Within HSE, tetragonal Sn2 Y1 Zn1 (#129) ((001) in-plane biaxial strain of -1%) (remark: without LO-TO splitting) is found to have a highest Γ-point phonon frequency of 188 cm⁻¹. Within r²SCAN, wurtzite GaP (#186) (2 GPa) is found to have a calculated bandgap energy of 1.76 eV. When GaP (P63mc) is measured, the band gap is 2.19 eV (nanostructure, film, 10 K, photoluminescence excitation). Within GGA-PBEsol, Li2BaS2 (P-3m1) is found to have a calculated direct gap Eg,dir of 2.945 eV. Within GGA-PBEsol, tetragonal In1 La1 Zn3 (#107) is found to have an elastic stiffness c33 of 98.01 GPa, an elastic stiffness c44 of 29.75 GPa, a VRH Poisson's ratio of 0.314, a vL (polycrystal) of 3.994 km/s, a speed of sound (shear waves, polycrystal) of 2.081 km/s and a Debye temperature ΘD from the average sound velocity of 253.0 K.